Within DFT-PBEsol, Co3In2Te2 [No. 166] is found to have a N(E) within ~0.2 eV of EF of 0.947 states/eV per atom, a near-EF spin polarization of -45.02 % and a highest spin moment of any atom of 0.713 Bohr magnetons.

Within PBE+D3(BJ), cubic TiS2 [Fd-3m] is found to have a G_Hill of 33.81 GPa, a Young's modulus (Voigt–Reuss–Hill average) of 84.40 GPa, an elastic tensor component C11 of 87.82 GPa, an elastic tensor component C12 of 39.92 GPa, an elastic tensor component C44 of 42.59 GPa and a VRH Poisson's ratio of 0.248.

Within DFT-PBE, Ta2Nb5VN8 [No. 156] (under 3 GPa pressure) is found to have an average volume per atom of 12.7 Å³/atom.

Within DFT-PBEsol, ferric oxide [No. 167] (+3% (0001) biaxial strain) is found to have a perpendicular strain ε⊥ along the (0001) normal of -3.481 %.

Within MACE-MPA-0 (machine-learned potential), anatase hafnium oxide [No. 141] is found to have a G_Hill of 45.59 GPa, a Young's modulus (Voigt–Reuss–Hill average) of 125.2 GPa and a relative energy E_rel (reference: Pca21 structure) of -19.95 meV per atom. Measurements on HfO2 (P21/c) find a shear modulus of 109.2 GPa (powder, sonic resonance at room temperature). Measurements on HfO2 (phase not stated) find a Young's modulus of 220 GPa.

Within DFT-PBE, InAlO3 [No. 155] is found to have a calculated direct gap Eg,dir of 2.845 eV.

Ca3PBi [No. 221] was studied in WC, where its average volume per atom equals 30.7 Å³/atom.

Within DFT-PBE, AgInMo2O8 [I-4] (at 15 GPa) is found to have a unit-cell parameter a of 5.016 angstrom, a unit cell dimension c of 10.73 angstrom, a crystal density of 6.678 g/cm³, an average nearest-neighbour interatomic distance of 1.874 angstrom, a minimum first-shell distance around O of 1.791 angstrom and a maximum first-shell O–neighbour separation r_max of 1.791 angstrom.